rubidium iron oxide (RbFe2O4) (P6_322) by r²SCAN+U -> formation energy per atom -1.52 eV atom⁻¹
Sm2Zn6Sb7 (R-3m) by r2SCAN (remark: 4f moments left out) -> magnetic moment 0.00 μB/atom
potassium lanthanum chloride (K4La7Cl25) (P2_1/m) by r2SCAN -> mean atomic volume 26.9 Å³ per atom
GdNi intermetallic (Cmcm) by PBE -> mean atomic volume 20.6 Å³ per atom; vs measured: volume = 20.62 Å³/atom (diffraction)
cesium nickel oxide (Cs3NiO4) (Pnma) by r²SCAN+U -> magnetic moment 0.00 μB/atom
ScCs2SbTe4 (P2/m) by r²SCAN+D3 -> magnetic moment 0.00 μB/atom
B2 AlSc by derived from the RPA on formation and cohesion (on PBEsol's orbitals) -> RPA heat of formation per unit mass 1.225 kJ/g
RbPO3 (P21/c) by PBE -> mean atomic volume 17.6 Å³ per atom; vs measured: volume = 16.50 Å³/atom (diffraction)
MgPdSn intermetallic (Pnma) by PBE -> magnetic moment 0.00 μB/atom
titanium oxide (Ti2O) (P-31m) by r2SCAN -> magnetic moment 0.00 μB/atom
Zn3Cs2N2S (P-1) by r2SCAN -> formation energy per atom -0.42 eV atom⁻¹
Ar2K2PtS2 (Cmmm) by HSE06 -> computed bandgap energy 1.91 eV
silver tin telluride (Ag2SnTe3) (Cc) by HSE06 -> computed bandgap energy 0.41 eV; vs measured: Ag2SnTe3 (phase not stated): band gap = 0.08 eV (thermal gap, transport)
MgPtC2N2 (I4/mmm) by r2SCAN -> mean atomic volume 16.0 Å³ per atom
scandium rhodium boride (ScRh3B) (Cm), treated as non-magnetic by r2SCAN -> density 8.90 g cm⁻³, cohesion energy 6.06 eV atom⁻¹, DOS(E_F) 0.67 per eV per atom
U4CPS2 (R-3m) by r2SCAN -> mean atomic volume 20.6 Å³ per atom